First-principles data

PbSnTe2 (R-3m, No. 166), neutral Te antisite on the Pb site (Te_Pb), 28-atom supercell; GGA-PBEsol; mean outward shift of the defect site's first shell of neighbours: -0.081 Å; largest shift of a host atom: 0.125 Å
tetragonal tungsten disilicide (I4/mmm, No. 139), As substitutional on Si (As_Si), 1/18 substitution; GGA-PBEsol; density of states within about 0.4 eV of the Fermi level: 0.160 states/eV per atom
ordered Hf0.25Zr0.75C (Pm-3m, No. 221), W substitutional on Hf (W_Hf), 1/4 substitution; PET-OMAD-S (machine-learned potential); substitution energy: 1.4 eV
Ca2Pd3Ge (R-3m, No. 166), neutral Ca antisite on the Ge site (Ca_Ge), 24-atom supercell; r²SCAN; density of states within about 0.4 eV of the Fermi level: 0.426 states/eV per atom
Li9PN2 (R-3m); PET-OMAD-S+D3(BJ) (machine-learned potential); elastic Debye temperature: 619.6 K
Pb6S5Se (P2/m), neutral Se-on-S antisite (site 3 of 3), 24-atom cell, from the pure elements; DFT-LDA; formation energy: 0.2 eV
TiCrS4 (P2/m, No. 10), ultrathin sheet, 1L; rev-vdW-DF2; calculated band gap: 0.0 eV
AlRu (R-3m, No. 166); GGA-PBE; density of states within about 0.4 eV of the Fermi level: 0.755 states/eV per atom; Drude plasma energy (mean over directions): 7.689 eV; Drude plasma energy (in the basal plane): 7.690 eV; Drude plasma energy (along c): 7.687 eV; resistivity times mean free path, ρλ (mean over directions): 5.634 10⁻¹⁶ Ω m²; resistivity times mean free path, ρλ (in the basal plane): 5.646 10⁻¹⁶ Ω m²
FeVSi2 (P21, No. 4), (100) facet, 9.1 Å thick; GGA-PBEsol (remark: doubtful); work function: 3.8 eV
Sc3Al2InN6 (Cm); vdW-DF-cx (remark: doubtful: it includes the strain energy of another functional's geometry); formation energy: -1.4 eV per atom
TiNbCu4 (Amm2); GGA-PBEsol; density of states within about 0.2 eV of the Fermi level: 0.632 states/eV per atom
Ni3Sn (P63/mmc), (0001) surface, 10.5 Å film; GGA-PBE; calculated band gap: 0.0 eV; vs measured: bulk Ni3Sn (P63/mmc): band gap = 0 eV (metallic, no gap)
wurtzite aluminum arsenide, Zn substitutional on Al (Zn_Al), 1/18 substitution; GGA-PBEsol; lattice constant a: 4.006 Å; lattice constant c: 6.583 Å; mean distance from the doped site to its 4 nearest neighbours: 2.439 Å; change in volume per atom: -0.207 %
Ge2STe (R3m); DFT-LDA; volume: 23 Å³ per atom
Ti2MnCo (P4/mmm, No. 123), (110) facet, 4.2 Å thick; SevenNet-l3i5 (machine-learned potential); surface energy: 2.0 J/m²
AuInSeTe (R3m); GGA-PBE; formation energy: -0.3 eV per atom
GaAl3In2N6 (P3m1, No. 156), Zn substitutional on Ga (Zn_Ga), 1/4 substitution; MACE-MPA-0 (machine-learned potential); substitution energy: 1.3 eV
ZrPtSi2 (Pmc21, No. 26); GGA-PBE; density of states within about 0.4 eV of the Fermi level: 0.465 states/eV per atom
ordered Ta0.5Nb0.5Al3 (C2/m, No. 12), Fe substitutional on Al (Fe_Al) (next to 8 Al, 2 Nb and 2 Ta), 1/18 substitution; GGA-PBE; density of states within about 0.4 eV of the Fermi level: 0.315 states/eV per atom; spin polarisation near the Fermi level: -19.94 %; net spin moment of the cell: 3.658 μB; largest spin moment on one atom: 2.854 μB
MgZnSSe (P3m1, No. 156), (11-20) facet, 6.1 Å thick; GGA-PBE; mean distance to the nearest neighbour: 2.367 Å; distance between the film's outermost nuclei: 4.363 Å; shortest distance between two atoms: 2.263 Å
W2Mo (P-3m1, No. 164); EAM (force field); volume: 16 Å³ per atom
VW2Si6 (C2/m, No. 12); MACE-MPA-0 (machine-learned potential); volume: 13 Å³ per atom
HfSnO4 (P21/m, No. 11), neutral missing O atom (v_O) (next to 3 Sn), relative to the pure elements, supercell of 24 atoms; optB88-vdW (remark: doubtful: it includes the strain energy of another functional's geometry); formation energy: 3.7 eV
romarchite (tin monoxide), ultrathin sheet, 1L; vdW-DF-C09; ionization energy: 5.3 eV; vs measured: SnO (P4/nmm): ionisation energy = 4.65 eV (film, p-type, measured in air, photoelectron spectroscopy in air)
Na2Te, (110) film, about 8 Å thick, with Li for the outermost Na; GGA-PBE; calculated band gap: 2.1 eV
Cu3Pt (Pm-3m, No. 221), (111) facet, 8.6 Å thick; PW91; calculated band gap: 0.0 eV; vs measured: bulk Cu3Pt (ordered L1_2, Pm-3m): band gap = 0 eV (metallic, no gap)
ordered W0.5Mo0.5Si2, (010)-oriented film, thickness ≈ 8 Å, indexed as {001} in the underlying tetragonal cell; r²SCAN (remark: doubtful); density of states within about 0.2 eV of the Fermi level: 0.365 states/eV per atom
β-gallium selenide, ultrathin sheet, 2 monolayers; PBE+rVV10L; ionization energy: 5.5 eV; vs measured: GaSe (phase not stated): ionisation energy = 5.4 eV
Zr6NiTe2 (P-62m, No. 189); GGA-PBEsol; calculated band gap: 0.0 eV
Hf4SeS3Te4 (P3m1, No. 156), ultrathin sheet, 2 monolayers; DFT-LDA; density of states within about 0.2 eV of the Fermi level: 0.193 states/eV per atom
ordered Ta0.75Nb0.25S2 (Pmm2, No. 25), P substitutional on S (P_S) (site 1 of 4), 1/16 substitution; PBE+D3(BJ); lattice constant a: 3.301 Å; lattice constant b: 11.45 Å; lattice constant c: 5.724 Å; mean distance from the doped site to its 3 nearest neighbours: 2.472 Å; change in volume per atom: -1.472 %
B2 LiMg (Pm-3m); r²SCAN; volume: 20 Å³ per atom